Computed values

DFT (r2SCAN) gives Ca3BiBO3 (P6_3/mmc) a computed bandgap of 0.79 eV. hybrid DFT (HSE06) predicts that Ga2Al4O9 (P-3c1) has a computed direct band gap of 6.72 eV, a computed band gap with SOC of 6.67 eV, a mass density of 4.90 g/cm^3 and a decomposition energy (negative if stable) of 18 meV/atom. RPBE predicts that TaMoN (001) (P4/nmm) (slab: large) has an E_ads(H) from RPBE of -0.28 eV. DFT (r2SCAN) gives TiV2Tc2Co (P4_2/mmc) a mass density of 8.23 g/cm^3, a decomposition energy (negative if stable) of 230 meV/atom, a cohesive energy of 5.42 eV per atom and a density of states at the Fermi energy of 0.73 per eV per atom. DFT (r2SCAN) gives Be27PoS26 (10-10) (P3m1) a surface energy σ of 0.90 J/m². DFT (r2SCAN) gives SrCa2SnTe4 (110) (Cm) a surface energy σ of 0.30 J/m². hybrid DFT (HSE06) predicts that Mo2Si2Te7 (P312) has a computed bandgap of 1.55 eV. DFT (r2SCAN) predicts that TlBiO3 (Pna2_1) has a net magnetic moment μ of 0.00 Bohr magnetons per atom. r²SCAN+rVV10 gives ordered Sb2Te0.5Se2.5 (P2_1/c) a mass density of 5.80 g/cm^3, a decomposition energy (negative if stable) of 14 meV/atom and a cohesive energy of 2.95 eV per atom. DFT (r2SCAN) predicts that Ag4VWO8 (F-43m) has a formation energy from the elements of -1.35 eV per atom. r²SCAN+U+rVV10 gives LiCa2Mg12Ni4AlO20 (Cm) (remark: or more) a heaviest principal electron mass of 50 m_0 and a largest principal effective mass of holes of 50 m_0. r²SCAN+U gives WO2 (P2_1/c) an incompressibility of 150 GPa. r²SCAN+rVV10 predicts that HfGeTe (P4/nmm) has an average volume per atom of 21.1 Å3/atom. When it is measured, the volume is 21.22 Å³/atom (diffraction). r²SCAN+rVV10 gives YIr(CN)4 (I4/m) a mass density of 3.98 g/cm^3, a decomposition energy (negative if stable) of 262 meV/atom and a cohesive energy of 6.48 eV per atom. hybrid DFT (HSE06) predicts that HfAs2O7 (P212121) has a computed bandgap of 6.02 eV. DFT (r2SCAN) predicts that Li6Mg3Hf2Zr4N12 (C2/m) has a computed direct band gap of 2.29 eV. DFT (LDA) gives Ag2Ta6N5 (P-3m1) an average volume per atom of 11.9 Å3/atom. r²SCAN+U predicts that Li4Cr2Si3O10 (C2/c) has a formation energy from the elements of -2.62 eV per atom. r²SCAN+U gives MoO3 (10-12) (P31c) a surface energy σ of 0.52 J/m². DFT (r2SCAN) gives Ru4Si3 (Pnma) a shear modulus of 115 GPa and a Young's modulus E of 300 GPa. DFT (r2SCAN) predicts that Co14Ni (P4_2/mnm) has an average volume per atom of 10.9 Å3/atom. r²SCAN+rVV10 gives Ag (P-3m1) a mass density of 10.11 g/cm^3, a decomposition energy (negative if stable) of 77 meV/atom, a cohesive energy of 3.09 eV per atom and a density of states at the Fermi energy of 0.26 per eV per atom. Experimentally, Ag (Fm-3m) has a cohesive energy of 284.9 kJ/mol, or 2.953 eV per atom. Experimentally, Ag (phase not stated) has a density of 10.5 g/cm³ (293 K, cubic). DFT (r2SCAN) gives PdHfTi2S6 (P312) a net magnetic moment μ of 0.00 Bohr magnetons per atom. DFT (r2SCAN) gives TiTa4N3 (R-3m) a shear modulus of 124 GPa and a Young's modulus E of 326 GPa.